First-principles data

## Al<sub>28</sub>Cd<sub>3</sub>CrSb<sub>32</sub> in P-43m, no. 215
r2SCAN+rVV10 results
K<sub>0</sub>: 55 GPa

## B<sub>4</sub>FeMnNi<sub>2</sub> in Pmm2, no. 25
DFT (r2SCAN) results
K<sub>0</sub>: 250 GPa

## MoRuB4 in P-6m2
DFT (r2SCAN) results
K<sub>0</sub>: 302 GPa

## K<sub>2</sub>S<sub>2</sub>Te in Cmc2<sub>1</sub>, no. 36
r2SCAN+rVV10 results
K<sub>0</sub>: 22 GPa

## Mg<sub>2</sub>O<sub>4</sub>Si in I-42d, no. 122
DFT (r2SCAN) results
K<sub>0</sub>: 59 GPa
lab value: Mg2O4Si (olivine, Pnma): bulk modulus 129 GPa (298 K)

## BeO<sub>2</sub>Pd in P4<sub>2</sub>/mmc, no. 131
DFT (r2SCAN) results
K<sub>0</sub>: 203 GPa

## Au<sub>2</sub>PaSn in Fm-3m, no. 225
DFT-PBEsol results
K<sub>0</sub>: 131 GPa

## AlNaO<sub>2</sub> in I-42d, no. 122
DFT (r2SCAN) results
K<sub>0</sub>: 85 GPa

## 1T-Li<sub>2</sub>NiO<sub>2</sub>
r2SCAN+U results
K<sub>0</sub>: 129 GPa

## BaZnSi5 in Pnma
DFT (r2SCAN) results
K<sub>0</sub>: 72 GPa

## trigonal Bi<sub>2</sub>Mg<sub>3</sub>
r2SCAN+rVV10 results
K<sub>0</sub>: 42 GPa
lab value: bulk modulus 37 GPa (trigonal CaAl2Si2-type, 300 K, equation of state fit to powder XRD)

## MgN<sub>6</sub>Sc<sub>3</sub>Zr<sub>2</sub> in C2/m, no. 12
DFT (r2SCAN) results
K<sub>0</sub>: 218 GPa

## Si<sub>3</sub>Tc<sub>5</sub> in P4/mmm, no. 123
DFT (r2SCAN) results
K<sub>0</sub>: 288 GPa

## AlO<sub>6</sub>SbSn in P312, no. 149
DFT (r2SCAN) results
K<sub>0</sub>: 215 GPa

## CRe<sub>8</sub>W in R3m, no. 160
DFT (r2SCAN) results
K<sub>0</sub>: 378 GPa

## Al<sub>2</sub>BiLaO<sub>6</sub> in R3, no. 146
DFT (r2SCAN) results
K<sub>0</sub>: 175 GPa

## As<sub>5</sub>CdCuGe<sub>3</sub> in P1, no. 1
r2SCAN+rVV10 results
K<sub>0</sub>: 70 GPa

## Au<sub>5</sub>In<sub>8</sub>Rb<sub>2</sub> in P-3m1, no. 164
DFT (r2SCAN) results
K<sub>0</sub>: 34 GPa

## NbS<sub>4</sub>Ti in P-3m1, no. 164
r2SCAN+rVV10 results
K<sub>0</sub>: 46 GPa

## AgCd<sub>4</sub>P<sub>11</sub> in F-43m, no. 216
DFT (r2SCAN) results
K<sub>0</sub>: 57 GPa

## Ca<sub>2</sub>Fe<sub>4</sub>GdNaO<sub>24</sub>Ti<sub>8</sub> in Pm, no. 6
r2SCAN+U results
K<sub>0</sub>: 171 GPa

## Ga<sub>3</sub>GeLi<sub>3</sub> in P-4m2, no. 115
DFT (r2SCAN) results
K<sub>0</sub>: 52 GPa

## CuLaO<sub>3</sub> in C2/m, no. 12
r2SCAN+U results
K<sub>0</sub>: 121 GPa

## GeHf<sub>4</sub>N<sub>3</sub> in P6<sub>3</sub>/mmc, no. 194
r2SCAN+rVV10 results
K<sub>0</sub>: 223 GPa